Computed values

| compound | symmetry | system | method | remark | result | measured |
|---|---|---|---|---|---|---|
| SSnZn | No. 156 | - | PBEsol | - | density of states within about 0.2 eV of the Fermi energy 0.334 states/eV per atom; ⟨v$_{F}$⟩ 8.458 10⁵ m/s | - |
| C$_{2}$H$_{6}$I$_{5}$SeTa | No. 36 | - | MS1 | doubtful: it includes the strain energy of another functional's geometry | enthalpy of formation -0.34 eV per atom | - |
| Ag$_{2}$CuFeO$_{8}$P$_{2}$ | No. 81 | - | r2SCAN | - | largest single-site spin moment (m$_{max}$) 3.627 μ_B | - |
| Mg$_{7}$Sn | No. 187 | - | MACE-MPA-0 (machine-learned potential) | - | VRH shear modulus G 16.36 GPa; Hill-averaged Young's modulus 43.25 GPa; second-order elastic constant C$_{11}$ 62.59 GPa; second-order elastic constant C$_{12}$ 30.15 GPa; second-order elastic constant C$_{13}$ 27.92 GPa; second-order elastic constant C$_{33}$ 66.71 GPa | - |
| CoFe$_{6}$Mn$_{2}$Ni$_{3}$ | No. 99 | - | PBEsol | doubtful | net spin moment 1.04 μ_B/atom | - |
| NiOsPtRh | No. 47 | (010) biaxial strain, ε = +1.2% | HSE06 | - | theoretical band-gap energy 0.00 eV | - |
| BiF$_{6}$Tl | No. 148 | - | PBEsol | doubtful: it relaxed to a cell whose proportions differ from the given one's by over 8% | second-order elastic constant C$_{13}$ 11.17 GPa; second-order elastic constant C$_{33}$ 34.89 GPa; second-order elastic constant C$_{44}$ 20.56 GPa; Poisson's ratio from the Hill-averaged bulk and shear moduli 0.068; aggregate compressional wave velocity V$_{P}$ 1.901 km s⁻¹; v$_{t}$ (polycrystal) 1.295 km s⁻¹ | - |
| C4H6 | C2/m | -2.25% biaxial strain in the (001) plane | HSE06+D3(BJ) | doubtful | m$_{h}$* (harmonic average over directions) 1.172 m0 | - |
| Mn$_{4}$NbW | No. 164 | (0001) biaxial strain, ε = +3% | vdW-DF-C09 | - | theoretical band-gap energy 0.00 eV | - |
| Mg$_{8}$S$_{16}$Si$_{3}$Ti | No. 6 | - | MACE-MPA-0+D3(BJ) (machine-learned potential) | - | volume per atom 19.5 Å³/atom | - |
| Hf2Ti3CN4 | I4mm | -2% biaxial strain in the (110) plane | PBEsol | - | theoretical band-gap energy 0.00 eV | - |
| HfPbRh | No. 62 | - | PBEsol | - | volume per atom 19.7 Å³/atom | - |
| BaSc2Se4O12 | P-1 | - | mBEEF | - | m$_{e}$* 1.43 m0 | - |
| C$_{3}$Lu$_{2}$Mo$_{2}$ | No. 12 | +1.5% (001) biaxial strain, out-of-plane dimension fixed | PET-OMat-S (machine-learned potential) | - | E$_{strain}$ 7.959 meV per atom; average in-plane stress (tensile positive) 5.782 GPa | - |
| Cu4Cd2HfSnS8 | Amm2 | -0.8% uniaxial strain along [100] | PBEsol | - | E$_{strain}$ 0.321 meV per atom; uniaxial stress (tension positive) -0.557 GPa | - |
| Pd$_{8}$Pt$_{4}$TaZr$_{3}$ | No. 139 | - | HSE06 | - | enthalpy of formation -0.93 eV per atom | - |
| C$_{2}$GaNb$_{4}$ | No. 166 | uniaxial [11$\bar{2}$0] strain of +2%, laterally clamped | HSE06 | - | theoretical band-gap energy 0.00 eV | - |
| LaNiNb2O7Cl | P4/mmm | - | r2SCAN | - | D$_{calc}$ 5.004 g/cm^3; ⟨d$_{NN}$⟩ 2.048 Å; unit-cell parameter a 3.851 Å; lattice constant c 11.88 Å; mean bond length between the Ni site and its 2 nearest neighbours 1.866 Å | - |
| Co$_{6}$Ga$_{5}$Ge | No. 65 | ferromagnetic (001) planes stacked antiferromagnetically | OFR2 | - | density of states within about 0.4 eV of the Fermi energy 0.470 states/eV per atom; largest single-site spin moment (m$_{max}$) 0.608 μ_B | - |
| Mn2Zn3Al3 | Pmmm | - | r2SCAN | - | enthalpy of formation -0.19 eV per atom | - |
| InPd$_{2}$Sr | No. 51 | (001) biaxial strain, ε = +2% | r2SCAN | - | distance from Pd to its farthest first-shell neighbor 3.504 Å; lattice strain Δd/d$_{0}$ of the (001) planes -1.573 % | - |
| AuLaSiZn$_{2}$ | No. 44 | - | r2SCAN | - | unit-cell parameter a 4.267 Å; cell parameter along the b axis 4.300 Å; lattice constant c 10.55 Å; D$_{calc}$ 8.488 g/cm^3; ⟨d$_{NN}$⟩ 2.642 Å | - |
| ordered Hg$_{0.5}$Zn$_{0.5}$Se$_{0.875}$Te$_{0.125}$ | No. 156 | - | r2SCAN | - | volume per atom 26.8 Å³/atom | - |
| AlGaN2 | P3m1 | - | MACE-MPA-0+D3(BJ) (machine-learned potential) | - | volume per atom 10.9 Å³/atom | - |
| AuPt$_{2}$Sn$_{4}$ | No. 166 | (0001) biaxial strain, ε = +3% | PBEsol | - | density of states within about 0.2 eV of the Fermi energy 0.340 states/eV per atom; E$_{strain}$ 21.03 meV per atom; average in-plane stress (tensile positive) 5.096 GPa | - |
| fct CoPt | - | +4.5% (001) biaxial strain, out-of-plane dimension fixed | PBEsol+DMFT | - | max. long-lived d moment (PM state) 1.717 μ_B; largest unscreened (instantaneous) d-shell local moment 1.965 μ_B; quasiparticle mass renormalization 5.325 | - |
| Ca2B2SiO7 | P-421m | +1% uniaxial strain along [100] | r2SCAN | - | lattice constant c 4.808 Å; D$_{calc}$ 3.278 g/cm^3; ⟨d$_{NN}$⟩ 1.639 Å; shortest B–neighbor distance in the first coordination shell 1.384 Å; distance from B to its farthest first-shell neighbor 1.595 Å; strain averaged over the two transverse directions -0.249 % | unstrained Ca2B2SiO7 (P-421m): a = 7.125, c = 4.818 Å (diffraction) |
| AlB$_{2}$ | No. 191 | uniaxial [11$\bar{2}$0] strain of +1% | r2SCAN | doubtful: the k-mesh, or the interpolation on it, may be too coarse | lattice constant c 3.268 Å; shortest Al–neighbor distance in the first coordination shell 2.376 Å; strain averaged over the two transverse directions -0.069 % | unstrained AlB2 (P6/mmm): a = 3.005, c = 3.253 Å |
| ordered Cs$_{0.25}$Rb$_{0.25}$K$_{0.5}$CaP | No. 107 | - | SCAN0 | - | theoretical band-gap energy 3.09 eV | - |
| Y3CoC4 | C2/m | - | r2SCAN | - | bulk modulus B 121 GPa | - |
| Pd$_{3}$Se$_{2}$ | No. 155 | - | SevenNet-l3i5 (machine-learned potential) | - | bulk modulus B 70 GPa | - |
| MnNaO$_{2}$ | No. 13 | uniaxial [001] strain of +1.5% | PBEsol+DMFT | - | max. long-lived d moment (PM state) 3.890 μ_B; largest unscreened (instantaneous) d-shell local moment 3.970 μ_B | - |